Calculated properties

LaLuNb2O8 (C2) by HSE06@PBE => calculated lowest direct bandgap 5.735 eV
Zn6SeS2Te3 (P31m), -1.6% equibiaxial strain in (0001) by HSE06@PBE => calculated lowest direct bandgap 1.166 eV
Ba2ZnSb2 (Ibam), +1% (001) biaxial strain, out-of-plane dimension fixed by DFT-PBE => calculated lowest direct bandgap 0.677 eV
Y3AlN4 (R-3m) by DFT (LDA) => calculated lowest direct bandgap 1.117 eV
ordered Ge0.375Si0.625 (Amm2), -2.4% [010] uniaxial strain, lateral dimensions fixed by GFN1-xTB (tight binding) (remark: doubtful: the gap is so narrow that the bands may be crossed or inverted) => calculated lowest direct bandgap 0.196 eV
cubic SrTiO3 (Pm-3m), +1.6% biaxial strain in the (001) plane, other dimensions held by GLLB-SC => calculated lowest direct bandgap 4.204 eV; vs lab value: unstrained SrTiO3 (perovskite, Pm-3m): smallest direct gap = 3.75 eV (ellipsometry)
ordered Ge0.3125Si0.6875 (Pm), -0.5% equibiaxial strain in (001) by PBE0@PBE => calculated lowest direct bandgap 1.710 eV
Na4TiP2O9 (Cmme) by PBE0+D3(BJ)-ATM (remark: doubtful: the step to a band edge, which was taken from another method's bands, may not hold here) => calculated lowest direct bandgap 5.352 eV
disilicon dinitride oxide (Cmc21), +2% (100) biaxial strain, out-of-plane dimension fixed by PBE0@PBE => calculated lowest direct bandgap 6.965 eV
ordered Ga0.5Al0.5N (P3m1), -1% equibiaxial strain in (0001) by HSE06@PBE => calculated lowest direct bandgap 3.903 eV
Na3AsP2H18 (P-3m1), +0.75% equibiaxial strain in (10-10) by hybrid DFT (HSE06) => calculated lowest direct bandgap 1.498 eV
ordered Ga0.25Al0.75As (R3m) by HSE03 => calculated lowest direct bandgap 1.739 eV; vs lab value: Ga0.25Al0.75As (alloy, F-43m): smallest direct gap = 2.42 eV (300 K, Schottky barrier photoresponse)
Ca2ZrTiO6 (P4/mmm), at a pressure of 6 GPa by RPBE => calculated lowest direct bandgap 2.059 eV
ordered Sn0.75Ge0.25O (Cm) by rev-vdW-DF2 => calculated lowest direct bandgap 1.727 eV
8H-zinc monosulfide, starting from P63mc structure 1 by DFT-PBEsol => calculated lowest direct bandgap 2.104 eV; vs lab value: band gap = 3.83 eV (8H)
Sr3Ti2ZrO9 (P4/mmm) by DFT-PBE => calculated lowest direct bandgap 2.094 eV